Simulation summary

## LuNi (space group Pnma, no. 62)
GGA-PBE results
volume: 19.0 Å3/atom

## NaBa4Sb3O12 (space group Im-3m, no. 229)
LDA results
volume: 13.7 Å3/atom
measured: volume 14.18 Å³/atom (298 K, diffraction)

## SnNb2O6 (space group C2/c)
r2SCAN+D3 results
volume: 12.9 Å3/atom
measured: volume 12.87 Å³/atom (diffraction)

## Fe2BP3O12 (space group P63/m, no. 176)
AM05 results
volume: 11.8 Å3/atom
measured: volume 11.52 Å³/atom (293 K, diffraction)

## YbVO4 (space group I41/amd)
HSEsol results
volume: 12.6 Å3/atom
measured: volume 12.87 Å³/atom (diffraction)

## UAs2 (space group P4/nmm)
vdW-DF3-opt2 results
volume: 20.9 Å3/atom
measured: volume 21.15 Å³/atom (diffraction)

## 1T-TiSe2
r2SCAN+D3 results
volume: 21.8 Å3/atom
measured: volume 21.80 Å³/atom (diffraction)

## Pb4V2O4(Se2O5)(SeO3)4 (space group Fdd2, no. 43)
r2SCAN0 results
volume: 15.2 Å3/atom
measured: volume 15.07 Å³/atom (296 K, diffraction)

## GdAg2 (space group I4/mmm)
GGA-PBE results
volume: 22.4 Å3/atom
measured: volume 21.84 Å³/atom (diffraction)

## double perovskite Cs2NaBiCl6
r²SCAN results
volume: 32.1 Å3/atom
measured: volume 31.87 Å³/atom (298 K, diffraction)

## K2Si2O5 (space group Cc, no. 9)
LAK results
volume: 15.2 Å3/atom
measured: volume 15.15 Å³/atom (150 K, diffraction)

## cubic Rb2TeBr6
HSEsol results
volume: 34.2 Å3/atom

## TeCl4 (space group C2/c, no. 15)
optB86b-vdW results
volume: 29.3 Å3/atom
measured: volume 29.59 Å³/atom (173 K, diffraction)

## InCl3 (space group C2/m, no. 12)
PET-OMat (a learned potential that was trained on PBE), at its own relaxed structure and not DFT's results
volume: 31.3 Å3/atom

## rock-salt PbTe (space group Fm-3m)
MS2 results
volume: 33.5 Å3/atom
measured: volume 33.61 Å³/atom (298 K, diffraction)

## skutterudite CoSb3
OFR2 results
volume: 22.8 Å3/atom
measured: volume 23.05 Å³/atom (diffraction)

## ErPt3 (space group Pm-3m)
LAK results
volume: 17.6 Å3/atom
measured: volume 16.63 Å³/atom (diffraction)

## hP12-WB2
RPBE results
volume: 9.4 Å3/atom
measured: volume 8.91 Å³/atom (diffraction)

## rock-salt EuS (space group Fm-3m)
r2SCANh results
volume: 26.1 Å3/atom
measured: volume 26.58 Å³/atom (diffraction)

## KCu4AsS4 (space group P21, no. 4)
rVV10 results
volume: 20.0 Å3/atom
measured: volume 19.65 Å³/atom (293 K, diffraction)

## GaBr3 (space group P21/c, no. 14)
vdW-DF2 results
volume: 35.2 Å3/atom
measured: volume 32.76 Å³/atom (diffraction)

## cubic SrF2 (space group Fm-3m)
r²SCAN results
volume: 16.1 Å3/atom
measured: volume 15.54 Å³/atom (diffraction)

## Pd2Al (space group Pnma, no. 62)
HSE06+D3 results
volume: 13.7 Å3/atom

## RuIn3 (space group P42/mnm, no. 136)
vdW-DF-cx results
volume: 22.2 Å3/atom